Computed values

TeO3 (space group R-3c) (-1.5% uniaxial strain along [0001]) was studied in DFT-r2SCAN, where its mean transverse strain ε_trans equals 0.673 %.

Within vdW-DF-cx, HfZr3Pb8 (space group Cm) (remark: doubtful: it includes the strain energy of another functional's geometry) is found to have a ΔE_mix vs. Cmcm ZrPb₂ and Cmcm HfPb₂ of 0.230 meV per atom.

In₃AlAsSb₃ (space group P3m1, #156) was studied in DFT-r2SCAN, where its E_f equals -0.26 eV atom⁻¹.

CaTiTeO₆ (space group P312, #149) was studied in RPA@r²SCAN, where its E_f equals -2.43 eV atom⁻¹.

Experimentally, LaTaO4 (monoclinic P21/c) at ambient pressure has a static permittivity of 21.2 (ceramic, 300 K, infrared reflectivity fit). lanthanum tantalate (LaTaO₄) (space group I4₁/a, #88) (at 1.5 GPa) was studied in DFT-r2SCAN, where its static dielectric constant κ equals 16.0.

Rb2TeO2F4 (space group I4/m) (-2.4% uniaxial strain along [001]) was studied in DFT-r2SCAN, where its mean transverse strain ε_trans equals 0.601 %.

Within DFT-HSE06, PdAuAgSn (space group I4̄m2, #119) is found to have an average DOS within approximately ±0.2 eV of the Fermi level of 0.284 states/eV per atom and a Fermi velocity averaged over the Fermi surface of 12.04 10⁵ m/s.

Within BEEF-vdW, ScZn₂ (space group Cmmm, #65) is found to have an average DOS within approximately ±0.4 eV of the Fermi level of 0.739 states/eV per atom and a structural energy difference relative to the P6/mmm form of 0.05 meV per atom.

Within DFT-r2SCAN, chalcopyrite AgAlSe2 (space group I-42d) (+1% uniaxial strain along [100]) is found to have a static dielectric constant κ of 8.5.

Within DFT (LDA), MnSbO₂I (space group P2₁/m, #11) (remark: not the ground state) is found to have a magnetization M of 1.00 μB per atom.

Within MS-B86bl, Ga₄NAs₂P (space group R3m, #160) is found to have an E_f of -0.15 eV atom⁻¹.

Within PET-OMAD-S (machine-learned potential), Pd₂AgZn (space group Fm3̄m, #225) (at 12 GPa) is found to have a wavenumber of the lowest-lying optical phonon at the Brillouin zone centre (negative if imaginary) of 172.4 1/cm.